DFT results

| crystal | symmetry | functional | mean atomic volume [Å3/atom] | experimental value |
|---|---|---|---|---|
| CdBeSe2 | #33 | r²SCANh | 22.1 | - |
| sodium orthoniobate (Na3NbO4) | #31 | r²SCAN+U | 15.7 | Na3NbO4 (C2/m): volume 12.16 Å³/atom (20 K, diffraction) |
| chalcopyrite magnesium silicon phosphide | - | HSE06+D3 | 20.0 | volume 20.65 Å³/atom (diffraction) |
| Nb3W2Mo4 | #164 | r²SCAN | 16.4 | - |
| C1b MnPtSb | - | r²SCAN | 20.0 | volume 19.86 Å³/atom (diffraction) |
| In2AlN3 | #186 | r²SCAN | 13.8 | - |
| Sr5Bi3O | I4/mcm | r²SCAN | 33.7 | - |
| Cr5Si | #65 | GGA-PBEsol | 11.2 | - |
| Li2CaSiO4 | I-42m | r²SCAN | 10.2 | volume 10.33 Å³/atom (diffraction) |
| Cs3VF8 | P63mc | r²SCAN+U | 20.7 | - |
| ordered Cd0.5Zn0.5SiP2 | #82 | r²SCAN | 20.0 | - |
| CaBiO3 | #146 | r²SCAN | 14.9 | - |
| Cu2ZnIn2Se5 | #8 | HSE | 24.6 | - |
| 3R-copper scandium oxide | - | r²SCAN | 12.7 | volume 12.75 Å³/atom (diffraction) |
| Ho5CuS4 | #12 | r²SCAN | 21.1 | - |
| MgCu2-type BaRh2 | - | r²SCAN+rVV10 | 19.9 | - |